Calculated properties

wurtzite AlN (space group P6_3mc, No. 186), +2.4% [11-20] uniaxial strain / PET-OMAD-S (machine-learned potential) / cell volume per atom: 10.6 Å^3/atom [measured: unstrained AlN (P63mc): volume 10.43 Å³/atom (diffraction)]
Ca6N2SiSn (space group Fm-3m, No. 225) / r2SCAN / electronic density of states near the Fermi level (within about 0.2 eV): 0.752 states/eV per atom / Hill-averaged shear modulus G_H: 39.69 GPa / Hill-averaged Young's modulus: 97.59 GPa / elastic stiffness coefficient c11: 101.4 GPa / elastic stiffness coefficient c12: 39.43 GPa / elastic stiffness coefficient c44: 46.86 GPa
Hf2N (space group P4_2/mnm, No. 136), (110) plane strained biaxially by +2.4% / PBE / electronic density of states near the Fermi level (within about 0.2 eV): 0.431 states/eV per atom
N8Si3Zr3 (space group R3, No. 146), (0001) plane strained biaxially by +1.2% / PBEsol / cell volume per atom: 11.9 Å^3/atom
O4SiSn (space group Cmmm, No. 65), (001) plane strained biaxially by +1.5% / PBE / computed band gap: 1.57 eV
GeSi7C8 (space group P3m1) / PBE / cell volume per atom: 10.8 Å^3/atom
Ge3N8Sn3 (space group R3, No. 146), (0001) plane strained biaxially by +1.6% / PET-MAD-S 1.6 (machine-learned potential) / E(ε) − E(0): 6.052 meV per atom / ⟨σ_∥⟩ (tension positive): 4.607 GPa
SiI3 (space group C2/m) / r2SCAN+D3(BJ) / frequency of the lowest Γ-point optical mode (negative values denote imaginary frequencies): 20.42 1/cm
GeSe2Sn (space group Pmn2_1, No. 31) / rev-vdW-DF2 / reciprocal of the direction-averaged inverse hole effective mass: 0.228 m_0
AlTi (space group P-6m2, No. 187), at 4 GPa / RPBE / cell volume per atom: 16.5 Å^3/atom
cubic Br3CsPb (space group Pm-3m, No. 221) / MS2 (remark: doubtful: it includes the strain energy of another functional's geometry) / formation energy: -1.40 eV per atom
AgF4Sc (space group R-3m, No. 166), lattice parameters set to NaScF4 values / rev-vdW-DF2 / reciprocal of the direction-averaged inverse hole effective mass: 2.948 m_0
tetragonal Mn2Sb (space group P4/nmm) / vdW-DF-cx (remark: not the ground state) / net magnetization: 2.26 Bohr magnetons per atom [measured: saturation moment per atom 0.624 μB]
MoSe4Ta, ultrathin sheet, uniaxial strain ε_yy = +1.5%, y in-plane and ⊥ shortest lattice vector / rev-vdW-DF2 / work function: 5.65 eV
FeNi (space group R-3m) / LDA (VWN) / net magnetization: 1.58 Bohr magnetons per atom [measured: FeNi (alloy, Fm-3m): saturation moment per atom 1.64 μB (magnetic induction)]
Al2GaN3 (space group P3m1, No. 156) / LDA (remark: doubtful: it includes the strain energy of another functional's geometry) / formation energy: -1.44 eV per atom